DFT results

## titanite-type CaSi2O5 (space group C2/c)
G0W0@r²SCAN results
theoretical G0W0 band gap: 8.44 eV

## Ga6SnO10F2 (space group Cm)
G0W0@r²SCAN results
theoretical G0W0 band gap: 4.61 eV

## HgZn(SH)SCl (space group P21/m)
G0W0@r²SCAN results
theoretical G0W0 band gap: 3.09 eV

## Bi5Mo2O11Cl5 (space group P-1)
G0W0@r²SCAN results
theoretical G0W0 band gap: 3.48 eV

## In2Ge2O7 (indium digermanate) (space group P21/c)
G0W0@r²SCAN results
theoretical G0W0 band gap: 4.46 eV
experiment: In2Ge2O7 (C2/m): band gap 4.43 eV

## CaYAlO4 (calcium yttrium aluminate) (space group I4mm)
G0W0@r²SCAN results
theoretical G0W0 band gap: 6.09 eV

## HgTiTeO6 (space group P312)
G0W0@r²SCAN results
theoretical G0W0 band gap: 3.06 eV

## RaBa3SrO(O2)4 (space group P4/nmm)
G0W0@r²SCAN results
theoretical G0W0 band gap: 4.73 eV

## BaBi2V4O16 (space group P-3)
G0W0@r²SCAN results
theoretical G0W0 band gap: 3.25 eV

## SnBr2F2 (space group I4/mmm)
G0W0@r²SCAN results
theoretical G0W0 band gap: 4.06 eV

## Tl2Si2O7 (space group C2/m)
G0W0@r²SCAN results
theoretical G0W0 band gap: 3.22 eV

## Cs2RbAl2AsSe3 (space group P212121)
G0W0@r²SCAN results
theoretical G0W0 band gap: 3.17 eV

## LaBO3 (space group R-3c)
G0W0@r²SCAN results
theoretical G0W0 band gap: 7.16 eV

## InGeAsO6 (space group P312)
G0W0@r²SCAN results
theoretical G0W0 band gap: 4.57 eV

## CdP2 (cadmium diphosphide) (space group P41212)
G0W0@r²SCAN results
theoretical G0W0 band gap: 2.20 eV
experiment: band gap 2.06 eV (single crystal, 300 K)

## 2H epsilon-gallium monoselenide
G0W0@r²SCAN results
theoretical G0W0 band gap: 1.90 eV
experiment: band gap 1.91 eV (spectroscopic ellipsometry)

## Cs2NaGaAs2 (space group Ibam)
G0W0@r²SCAN results
theoretical G0W0 band gap: 2.17 eV

## CsMgScSe3 (space group Cmcm)
G0W0@r²SCAN results
theoretical G0W0 band gap: 3.56 eV

## BaSb2(PO4)4 (space group R-3)
G0W0@r²SCAN results
theoretical G0W0 band gap: 5.01 eV

## TlCd3TiTa3O14 (space group R-3m)
G0W0@r²SCAN results
theoretical G0W0 band gap: 2.65 eV

## CsNaAl2Te2S2 (space group C2/c), against: water
G0W0@r²SCAN results
theoretical G0W0 band gap: 3.82 eV

## Cs4Li3AlAs2Te2 (space group Pccm)
G0W0@r²SCAN results
theoretical G0W0 band gap: 2.85 eV

## BaSrO2 (space group R-3m)
G0W0@r²SCAN results
theoretical G0W0 band gap: 4.61 eV

## Nd2O3 (neodymium sesquioxide) (space group P-3m1)
G0W0@r²SCAN results
remark: 4f levels left out
theoretical G0W0 band gap: 5.79 eV
experiment: band gap 4.8 eV

## RbGaTe2 (space group I4/mcm)
G0W0@r²SCAN results
theoretical G0W0 band gap: 2.06 eV

## Sr3AlO4F (space group P4/nmm)
G0W0@r²SCAN results
theoretical G0W0 band gap: 5.66 eV

## Rb3BO3 (rubidium orthoborate) (space group P21/c)
G0W0@r²SCAN results
theoretical G0W0 band gap: 5.44 eV

## BiScSnO6 (space group Pnc2)
G0W0@r²SCAN results
theoretical G0W0 band gap: 2.77 eV

## CsTbMo2O8 (space group Pccm)
G0W0@r²SCAN results
remark: 4f levels left out
theoretical G0W0 band gap: 5.89 eV

## InCrNbO7 (space group Pca21)
G0W0@r²SCAN results
theoretical G0W0 band gap: 3.71 eV

## Sc4In2O9 (space group P-3c1)
G0W0@r²SCAN results
theoretical G0W0 band gap: 5.84 eV

## α-trigermanium tetranitride
G0W0@r²SCAN results
theoretical G0W0 band gap: 4.15 eV